compound; space group; system; method; volume per atom [Å3/atom]; measured
Ni2InAlO5; C2/m; -; r2SCAN+U; 10.6; -
V3S; P42/nbc; -; r2SCAN meta-GGA; 12.4; V3S (I-42m): volume = 12.86 Å³/atom (diffraction)
Ta2Mo2C3; P4/nmm; -; r2SCAN meta-GGA; 11.6; -
TiHg2; P6/mmm; -; r2SCAN+D4; 19.9; -
AgMn3F8; P-1; -; r2SCAN+U; 12.4; -
BaNi2Fe2N4; P-1; -; r2SCAN meta-GGA; 12.9; -
Y2Cr2S5; Pnma; -; r2SCAN+rVV10; 19.6; -
Tl2HgO2; C2/m; -; r2SCANh; 23.2; -
CaAg4O3; P-3m1; -; r2SCAN meta-GGA; 14.3; -
BaLaV2O6; I-4m2; -; r2SCAN+U; 12.1; -
YZn2; Imma; -; r2SCAN meta-GGA; 19.7; -
In2SiTe5; P-1; ISPIN = 1; r2SCAN+rVV10; 35.3; -
Cu3VO6; P-1; -; HSE06 hybrid DFT; 10.9; -
Ni2HfO4; P41; -; r2SCAN+U; 11.5; -
InZr2SiN5; P4/ncc; -; r2SCAN meta-GGA; 11.7; -
SrLaMo; I4/mmm; -; r2SCAN meta-GGA; 36.5; -
Au6AlSi; P-1; -; r2SCAN meta-GGA; 18.1; -
Cr4Si3; Cmcm; -; r2SCAN meta-GGA; 12.9; -
MnRuF5; P-1; -; r2SCAN+U; 13.6; -
ScGe3N5; P3m1; -; r2SCAN meta-GGA; 11.4; -
Ca2NiMoO6; Cmc21; -; r2SCAN+U; 15.5; -
Sc2S5; P-1; -; r2SCAN+rVV10; 24.4; -
FrAcPo2; R-3m; -; r2SCAN+rVV10; 49.2; -
MnGeO4; I41md; -; r2SCAN+U; 9.3; -